Calculated properties

| formula | symmetry | method | mean atomic volume [Å³ per atom] | expt. |
|---|---|---|---|---|
| WO2 | No. 14 | r2SCAN+U | 12.0 | volume = 11.09 Å³/atom (diffraction) |